[HSEsol] In3ScY2N6 (space group C2), +1.6% strain applied along the [001] axis: calculated bandgap energy = 2.21 eV
[PBE+D3] Ga2PCl (space group Pmn21): calculated bandgap energy = 0.27 eV
[SCAN] AlRe2 (space group I4/mmm): calculated bandgap energy = 0.00 eV
[DFT-PBE] Mn2LuCsO6 (space group P-6m2), 3 GPa: calculated bandgap energy = 0.00 eV
[DFT-PBE] Sc2CS (space group P3m1), (0001) in-plane biaxial strain of -2.25%, no out-of-plane cell relaxation: calculated bandgap energy = 1.19 eV
[DFT-PBE] Al2GaNi9 (space group P4/mmm), +3% strain applied along the [100] axis: calculated bandgap energy = 0.00 eV
[rev-vdW-DF2] Ru2Mo (space group Fd-3m): calculated bandgap energy = 0.00 eV
[DFT-PBE] BeTe2 (space group Pa-3): calculated bandgap energy = 0.00 eV
[DFT-r2SCAN] In6PN5 (space group P31m) (remark: doubtful: so small a gap may close between the k-points): calculated bandgap energy = 0.05 eV
[GLLB-SC] Sn2Si3Ge5 (space group C2), -3% uniaxial strain along [100]: calculated bandgap energy = 0.28 eV
[DFT-PBEsol] AgScTe2 (space group R3m) (remark: doubtful: the gap is so narrow that the bands may be crossed or inverted): calculated bandgap energy = 0.10 eV
[DFT-PBE] VP2O7 (space group P21), (100) plane strained biaxially by -1.2% (remark: doubtful: the gap is so narrow that the bands may be crossed or inverted): calculated bandgap energy = 0.06 eV
[DFT-HSE06] Al3Ga3P2As4 (space group Cm): calculated bandgap energy = 2.01 eV
[DFT-r2SCAN] cadmium(II) oxide (space group Fm-3m) (remark: doubtful: the gap is so narrow that the bands may be crossed or inverted): calculated bandgap energy = 0.04 eV [measured: optical gap 2.1 eV (mostly optical data, may exceed electronic gap)]
[DFT-HSE06] TiZrBa2O6 (space group P4mm): calculated bandgap energy = 3.98 eV [measured: TiZrBa2O6 (alloy, Pm-3m): band gap 3.3 eV (diffuse reflectance)]
[DFT-PBE] titanium arsenide (space group P63/mmc), (0001) plane strained biaxially by -1%: calculated bandgap energy = 0.00 eV
[DFT-HSE06] lead indium niobate (space group Amm2): calculated bandgap energy = 3.95 eV
[HSE06@PBE] GeSi3C4 (space group P3m1), +1.5% strain applied along the [0001] axis: calculated bandgap energy = 2.83 eV
[DFT (LDA)] Mg2GeSiN4 (space group Pc), -0.75% uniaxial strain along [001]: calculated bandgap energy = 3.27 eV
[PBE+D3(BJ)] Zn2PBr (space group R3m), +2.25% [11-20]/[1-100] shear strain: calculated bandgap energy = 0.00 eV
[DFT-r2SCAN] calcium orthostannate (space group P21/c): calculated bandgap energy = 3.16 eV [measured: Ca2SnO4 (Pbam): band gap 5.05 eV]
[HSE06@PBE] BaSiN2 (space group R3m): calculated bandgap energy = 1.87 eV [measured: BaSiN2 (Cmce): optical gap 4.1 eV (roughly, at an unstated temperature)]
[PBE0] cesium lead trichloride (space group Pm-3m), same cell size and shape as CsHgCl3: calculated bandgap energy = 2.49 eV
[DFT-PBE] MnNaSb (space group P4/nmm) (remark: not the ground state): calculated bandgap energy = 0.00 eV